Calculated properties

CuTlF4 (space group R-3m) / SevenNet-0 (machine-learned potential) / formation energy: -1.52 eV/atom
NbReS4, sheet / PBEsol / calculated band gap: 1.41 eV
ordered Ba0.5Sr0.5Bi3 (space group P4/mmm, tetragonal), ε = -3% along [100], all other strain components zero / PBEsol (remark: doubtful) / density of states within about 0.2 eV of the Fermi level: 0.523 states/eV per atom / energy relative to the unstrained cell: 5.517 meV/atom
theta-alumina, -2% axial strain in the [001] direction / PBEsol / electron effective mass: 0.37 m_e
rock-salt sodium bromide (space group Fm-3m, cubic), +3% biaxial strain parallel to (001) / PBEsol / lowest optical phonon at the zone centre (negative if imaginary): 102.8 cm⁻¹
gallium selenide, sheet / vdW-DF-cx / electron effective mass: 0.16 m_e
ordered GaP0.25As0.25Sb0.5 (space group Cm, monoclinic), -3% biaxial strain parallel to (001) / PBE0 / calculated band gap: 1.39 eV
ordered In0.625Ga0.375Se0.625S0.375 (space group Pm, monoclinic), +1% biaxial strain parallel to (001) / PBE+D3(BJ) / electron effective mass: 0.09 m_e
ordered In0.75Ga0.25Se0.75S0.25 (space group P3m1, trigonal) / SevenNet-0+D3(BJ) (machine-learned potential) / shear modulus (Hill average): 14.22 GPa / Young's modulus (Hill average): 37.40 GPa / elastic constant C11: 71.54 GPa / elastic constant C12: 32.54 GPa / elastic constant C13: 15.07 GPa / elastic constant C33: 47.55 GPa
CsGdHgSe3 (space group Cmcm, orthorhombic) / PBE+U / magnetic moment: 1.17 μB/atom
Pb2Si3C3Sn2 (space group R3m), at 16 GPa / PBEsol / density of states within about 0.2 eV of the Fermi level: 0.275 states/eV per atom
AlMoGeN (space group P-6m2, hexagonal), under an applied pressure of 1.5 GPa / r2SCAN / density of states within about 0.2 eV of the Fermi level: 0.470 states/eV per atom
ordered SnS1.25Se0.75, sheet, strained +2.4% along both in-plane axes / r2SCAN (remark: doubtful) / electron affinity: 5.26 eV
Sn3SiO8 (space group P2), +3% uniaxial strain along [100] / PET-OMat-S (machine-learned potential) / energy relative to the unstrained cell: 5.618 meV/atom / uniaxial stress, positive in tension: 5.542 GPa
Ba2ZrVS6 (space group P-3m1), +1.5% biaxial strain in the (11-20) plane / CHGNet 0.3.0 (machine-learned potential) / volume: 25.4 Å³/atom
ordered Mg0.75Zn0.25S (space group Pm-3m, cubic) / r2SCAN0 (remark: doubtful: the step to a band edge, which was taken from another method's bands, may not hold here) / calculated band gap: 2.24 eV
Hf3V2Al3 (space group P63/mcm) / PBEsol / formation energy: -0.28 eV/atom
Li3Ni4NbO8 (space group C2/m, monoclinic), moments aligned ferromagnetically / PBE / density of states within about 0.4 eV of the Fermi level: 0.275 states/eV per atom / spin polarisation near the Fermi level: -8.68 % / largest spin moment on one atom: 1.519 μB
NbMo3 (space group P4/mmm, tetragonal) / SevenNet-0 (machine-learned potential) / shear modulus (Hill average): 39.03 GPa / Young's modulus (Hill average): 111.0 GPa / elastic constant C11: 286.4 GPa / elastic constant C12: 226.6 GPa / elastic constant C13: 208.8 GPa / elastic constant C33: 289.1 GPa
Li6CSe (space group P-6m2, hexagonal), under an applied pressure of 6 GPa / r2SCAN / volume: 11.6 Å³/atom
TiAlN2 (space group I-42d, tetragonal) / PBEsol / volume: 11.2 Å³/atom
ThCo2H2 (space group P6/mmm, hexagonal) / LDA / formation energy: -0.40 eV/atom
β-quartz silica, -0.75% axial strain in the [0001] direction / r2SCAN / calculated smallest direct gap: 6.304 eV [measured: unstrained SiO2 (P42/mnm): optical gap 8.75 eV (single crystal, 290 K, optical absorption threshold)]
ordered Cs0.5K0.5Cl (space group Cmcm, orthorhombic) / PET-MAD-S 1.6 (machine-learned potential) / volume: 35.9 Å³/atom
K5NBr2 (space group P4/mmm, tetragonal) / SevenNet-0 (machine-learned potential) / volume: 41.8 Å³/atom
ordered In0.4Ga0.4Al0.2As (space group R3m, rhombohedral), ordering with R3m symmetry, 21% of pairs unlike / r2SCAN / volume: 25.0 Å³/atom
Ca2ZrSnO6 (space group P4/mmm, tetragonal), in the Sr2ZrSnO6 lattice / HSE06@PBE / calculated smallest direct gap: 4.685 eV
HfMoO5 (space group I4mm), at 5 GPa / PBEsol / lattice constant a: 5.233 Å / lattice constant c: 9.380 Å / density: 4.583 g/cm³ / mean distance to the nearest neighbour: 1.835 Å
TaSn3Se8 (space group P2/m), -1% biaxial strain in the (010) plane / PBE+D3(BJ) / calculated band gap: 0.00 eV
CsCdN3O6 (space group R3, rhombohedral) / PBE0@PBE / calculated smallest direct gap: 4.949 eV
PbZnSiSe4 (space group I-4, tetragonal) / rev-vdW-DF2 (remark: doubtful: it includes the strain energy of another functional's geometry) / formation energy: -0.39 eV/atom
VZr3N4 (space group Cmmm, orthorhombic), in the HfZr3N4 lattice / PBE / calculated band gap: 0.00 eV